Computed values

Q: What does r2SCAN, from the optical spectrum give for AlCuLi2 [F-43m, cubic]?
A: The plasma energy of the free electrons is 7.93 eV.

Q: What does PBEsol, from the optical spectrum give for AlC2SiTi4 [P-6m2, hexagonal] (wavelength: 532, thickness: 10)?
A: The plasma energy of the free electrons is 3.49 eV.

Task: estimate the r2SCAN, from the optical spectrum result for IrGaGe [F-43m].
Answer: plasma energy of the free electrons 7.18 eV

Task: estimate the r2SCAN, from the optical spectrum result for BaHg3Pb3 [R3m].
Answer: plasma energy of the free electrons 2.88 eV

Q: What does r2SCAN, from the optical spectrum give for Pt3Si [I4/mcm, tetragonal]?
A: The plasma energy of the free electrons is 2.57 eV.

Task: estimate the PBEsol, from the optical spectrum result for Pd2SrTl2 [I4/mmm, tetragonal] (wavelength: 633, thickness: 10).
Answer: plasma energy of the free electrons 4.89 eV

Q: What does r2SCAN+rVV10, from the optical spectrum give for H2Sr3Tl2 [I4/mmm, tetragonal] (wavelength: 633, thickness: 10)?
A: The plasma energy of the free electrons is 4.53 eV.

Q: What does PBEsol, from the optical spectrum give for calcium subnitride [R-3m, rhombohedral] (wavelength: 633, thickness: 200)?
A: The plasma energy of the free electrons is 2.69 eV.
In the lab, it shows a plasma energy of 2.78 eV (Drude-Lorentz fit to reflectivity).

Task: estimate the r2SCAN, from the optical spectrum result for Li3MgPd2Ge2 [P-4m2].
Answer: plasma energy of the free electrons 6.78 eV

Q: What does r2SCAN, from the optical spectrum give for P4TiW3 [Pm, monoclinic]?
A: The plasma energy of the free electrons is 3.06 eV.

Q: What does r2SCAN, from the optical spectrum give for AgS [P6_3/mmc, hexagonal]?
A: The plasma energy of the free electrons is 3.10 eV.

Q: What does r2SCAN, from the optical spectrum give for Mg2Rh [Pnma]?
A: The plasma energy of the free electrons is 4.61 eV.

Q: What does r2SCAN, from the optical spectrum give for ordered LiIn1.5Al0.5 [Pmma, orthorhombic]?
A: The plasma energy of the free electrons is 5.55 eV.

Q: What does r2SCAN, from the optical spectrum give for Au3Y [Pmmn, orthorhombic]?
A: The plasma energy of the free electrons is 4.73 eV.

Q: What does r2SCAN, from the optical spectrum give for MoO6Re [Fm-3m, cubic]?
A: The plasma energy of the free electrons is 4.82 eV.

Q: What does r2SCAN, from the optical spectrum give for thorium monotelluride [Fm-3m, cubic]?
A: The plasma energy of the free electrons is 5.26 eV.